{"compound": "In9Ni2K", "space_group": "#191", "method": "PBEsol", "volume per atom [A^3/atom]": 24, "experiment": "volume = 23.64 Å³/atom (293 K, diffraction)"}
{"compound": "Ru4GeSi3", "space_group": "R3", "system": "+1.5% uniaxial strain along [0001]", "method": "PBEsol", "volume per atom [A^3/atom]": 13}
{"compound": "Ge2C", "space_group": "#164", "method": "PBEsol", "volume per atom [A^3/atom]": 15}
{"compound": "A-type La2O3", "method": "PBEsol", "volume per atom [A^3/atom]": 16, "experiment": "La2O3 (Ia-3): volume = 18.62 Å³/atom (diffraction)"}